* tetragonal Al3Te4Y [I422, no. 97]: r2SCAN density of states within about 0.2 eV of the Fermi level 0.567 states/eV per atom
* Zr4CN3 [Cmmm]: LDA density of states within about 0.2 eV of the Fermi level 0.278 states/eV per atom
* CaMoS2Cl [I-4m2]: LDA density of states within about 0.2 eV of the Fermi level 0.566 states/eV per atom
* tetragonal O6Pb2RuZr [P4/mmm, no. 123]: PBEsol density of states within about 0.2 eV of the Fermi level 0.346 states/eV per atom, spin polarisation near the Fermi level -26.13 %, largest spin moment on one atom 1.217 μB
* trigonal CTi [P3m1, no. 156]: vdW-DF-cx density of states within about 0.2 eV of the Fermi level 0.506 states/eV per atom
* monoclinic Ga6TaW [C2/m, no. 12]: PBE density of states within about 0.2 eV of the Fermi level 0.442 states/eV per atom
* orthorhombic MgPd3 [Cmmm, no. 65]: LAK density of states within about 0.2 eV of the Fermi level 0.563 states/eV per atom
* trigonal Si5Sn3 [P3m1, no. 156]: r²SCAN+rVV10 density of states within about 0.2 eV of the Fermi level 0.209 states/eV per atom
* hexagonal Ir5La [P6/mmm, no. 191]: LAK density of states within about 0.2 eV of the Fermi level 1.150 states/eV per atom
* cubic PtSiTa [F-43m, no. 216]: WC density of states within about 0.2 eV of the Fermi level 1.162 states/eV per atom, mean Fermi velocity 2.689 10⁵ m/s
* orthorhombic BaCoOSe [Cmcm, no. 63]: PBEsol density of states within about 0.2 eV of the Fermi level 0.598 states/eV per atom, spin polarisation near the Fermi level -57.39 %, largest spin moment on one atom 2.234 μB
* cubic AlCo [P213, no. 198], uniaxial strain ∥ [001]: +0.5%: PBEsol density of states within about 0.2 eV of the Fermi level 0.779 states/eV per atom, energy relative to the unstrained cell 0.230 meV/atom, uniaxial stress, positive in tension 1.274 GPa
* Pt2GeSi [P4/mmm], at 8 GPa: PBE density of states within about 0.2 eV of the Fermi level 0.473 states/eV per atom, mean Fermi velocity 6.965 10⁵ m/s
* trigonal Co2NiPt3 [P-3m1, no. 164]: TPSS density of states within about 0.2 eV of the Fermi level 1.264 states/eV per atom, spin polarisation near the Fermi level -78.53 %, largest spin moment on one atom 2.039 μB
* K2OsBr6 [Fm-3m], +1% uniaxial strain along [001]: RPBE density of states within about 0.2 eV of the Fermi level 0.532 states/eV per atom, spin polarisation near the Fermi level -98.85 %, largest spin moment on one atom 1.314 μB
* tetragonal CoFe2Ni2Pt5 [P4mm, no. 99]: LDA density of states within about 0.2 eV of the Fermi level 1.130 states/eV per atom, spin polarisation near the Fermi level -42.60 %, largest spin moment on one atom 2.904 μB
* cubic NbOs2 [Fd-3m, no. 227]: PBE density of states within about 0.2 eV of the Fermi level 1.005 states/eV per atom
* monoclinic BiSb3Te6 [Cm, no. 8]: LDA (remark: doubtful) density of states within about 0.2 eV of the Fermi level 0.057 states/eV per atom
* 2H-AgNiO2 [P63/mmc], on the lattice of AuNiO2: RPBE density of states within about 0.2 eV of the Fermi level 0.470 states/eV per atom, spin polarisation near the Fermi level 85.78 %, largest spin moment on one atom 0.792 μB; vs lab value: unstrained AgNiO2 (2H hexagonal, charge-ordered sqrt3 x sqrt3 cell, P6322): ordered moment = 1.522 μB (for Ni, 4 K, neutron powder diffraction)
* rhombohedral SiSn [R3m, no. 160]: rVV10 (remark: doubtful) density of states within about 0.2 eV of the Fermi level 0.107 states/eV per atom
* trigonal MoS4Sn [P3m1, no. 156], at p = 4 GPa: rev-vdW-DF2 density of states within about 0.2 eV of the Fermi level 0.203 states/eV per atom
* orthorhombic Cu3GaNi3Ta [Pmmm, no. 47], uniaxial strain ∥ [100]: -2.4%: PBE density of states within about 0.2 eV of the Fermi level 1.080 states/eV per atom, energy relative to the unstrained cell 1.403 meV/atom, uniaxial stress, positive in tension -1.079 GPa
* tetragonal Ba2CeMoO6 [P4/mmm, no. 123]: LAK density of states within about 0.2 eV of the Fermi level 0.196 states/eV per atom
* hexagonal BInZr2 [P63/mmc, no. 194], sheared by +4.5% between the [11-20] and [1-100] axes: r2SCAN density of states within about 0.2 eV of the Fermi level 0.590 states/eV per atom, energy relative to the unstrained cell 8.508 meV/atom, shear stress 2.998 GPa